r²SCAN gives LaDy3S6 (space group P21/m) a volume of 24.0 Å³ per atom.

r²SCAN gives Zr3O3N2 (space group Cm) a volume of 14.3 Å³ per atom.

r²SCAN gives KLi6BiO6 (space group R-3m) a volume of 10.6 Å³ per atom. In the lab, it shows a volume of 10.65 Å³/atom (293 K, diffraction).

r²SCAN gives Al2CO (space group R-3m) a volume of 9.9 Å³ per atom.

r²SCAN gives KCuPO4 (space group Cmce) a volume of 14.6 Å³ per atom. In the lab, KCuPO4 (P21) shows a volume of 14.19 Å³/atom (diffraction).

r²SCAN+U predicts that Ag2CrF5 (space group Immm) has a volume of 13.6 Å³ per atom.

r²SCAN predicts that LuH3 (space group P-3c1) has a volume of 8.6 Å³ per atom.

r²SCAN predicts that Ba2YOsO6 (space group Fm-3m) has a volume of 14.7 Å³ per atom.

r²SCAN gives KIn3Cr2O8(OH)6 (space group R-3m) a volume of 12.0 Å³ per atom.

r²SCAN+U predicts that fairfieldite (Ca2Mn(PO4)2·2H2O) has a volume of 10.1 Å³ per atom.

r²SCAN gives K2Ag2GeS4 (space group Fddd) a volume of 25.0 Å³ per atom. Experimentally, K2Ag2GeS4 (C2/c) has a volume of 24.66 Å³/atom (diffraction).

r²SCAN+U predicts that Li3UO4 (space group I4/mmm) has a volume of 10.5 Å³ per atom.

r²SCAN predicts that Ca4YO(BO3)3 (space group Cm) has a volume of 12.4 Å³ per atom.

r²SCAN gives PtSi3As2 (space group P1) a volume of 18.6 Å³ per atom.

r²SCAN gives Ba2CrNbS6 (space group C2/m) a volume of 23.1 Å³ per atom.

r²SCAN gives CaCuSF (space group P4/nmm) a volume of 15.0 Å³ per atom.

r²SCAN+rVV10 predicts that W2MoSe2S4 (space group P3m1) has a volume of 19.5 Å³ per atom.

r²SCAN predicts that RhSn2 (space group Cmce) has a volume of 20.5 Å³ per atom. Experimentally, RhSn2 (I4/mcm) has a volume of 19.25 Å³/atom (diffraction).

r²SCAN predicts that laurionite-type Pb(OH)Br has a volume of 19.3 Å³ per atom.

r²SCAN+rVV10 predicts that ordered Cs0.5Li0.5Cl (space group C2/c) has a volume of 28.9 Å³ per atom.

r²SCAN+rVV10 predicts that Bi3InS6 (space group Cmc21) has a volume of 25.2 Å³ per atom.

r²SCAN+rVV10 gives ordered FeSe0.5S0.5 (space group P4mm) a volume of 19.6 Å³ per atom.

r²SCAN predicts that Ba2MnReO6 (space group Fm-3m) has a volume of 13.6 Å³ per atom.

r²SCAN+rVV10 gives As2Se2S (space group R3m) a volume of 22.1 Å³ per atom.